Computed values

C10H12O8 (P-1) was studied in mBJ, where its CBM effective mass equals 8.65 m_0.
Within GGA-PBEsol, RaO (P63/mmc) is found to have a CBM effective mass of 0.23 m_0.
Within r²SCAN, MoMg3N4 (Pmn21) (+1.5% biaxial strain in the (010) plane, other dimensions held) (remark: doubtful) is found to have a CBM effective mass of 2.59 m_0.
MnCaBaO4 (I4mm) (+1% uniaxial strain along [001]) was studied in r²SCAN (remark: doubtful), where its CBM effective mass equals 0.41 m_0.
Within DFT-LDA, LiSrAs (P63/mmc) (remark: doubtful) is found to have a CBM effective mass of 0.15 m_0.
Lu2Cu2SrPbS6 (Amm2) was studied in GGA-PBEsol, where its CBM effective mass equals 0.62 m_0.
Measurements on unstrained ZnGaInO4 (R-3m) find an electron mass of 0.2 m_e (Seebeck coefficient against carrier density). ZnGaInO4 (R3m) (-3% biaxial strain in the (11-20) plane) was studied in r2SCAN+D4, where its CBM effective mass equals 0.23 m_0.
B7NP6 (I-4m2) (+1.5% biaxial strain in the (001) plane) was studied in r²SCAN, where its CBM effective mass equals 0.34 m_0.
Within r2SCAN+D3(BJ), C22H8S6 (P-1) (at 0.5 GPa) (remark: doubtful: two programs disagree under rVV10) is found to have a CBM effective mass of 7.54 m_0.
Pb2ZnS2Se (Cmc21) (-0.5% biaxial strain in the (001) plane) was studied in WC, where its CBM effective mass equals 0.37 m_0.
Fe2MgSr3O9 (P-3m1) (-4.5% biaxial strain in the (0001) plane, other dimensions held) was studied in GGA-PBEsol (remark: doubtful), where its CBM effective mass equals 2.03 m_0.
CoLiNa2H6 (P-3m1) was studied in DFT-LDA, where its CBM effective mass equals 0.67 m_0.
C26H8F4N4S2 (P21/c) (at 1 GPa) was studied in r²SCAN (remark: doubtful), where its CBM effective mass equals 1.82 m_0.
C7H5NO5 (P-1) (+1.5% biaxial strain in the (001) plane, other dimensions held) was studied in rVV10, where its CBM effective mass equals 3.59 m_0.
Within r2SCAN+D4, In2Si2O7 (P21/m) (+1.5% uniaxial strain along [100]) is found to have a CBM effective mass of 0.34 m_0.
Within TPSS, Zn2Cd2MgO5 (C2221) is found to have a CBM effective mass of 0.14 m_0.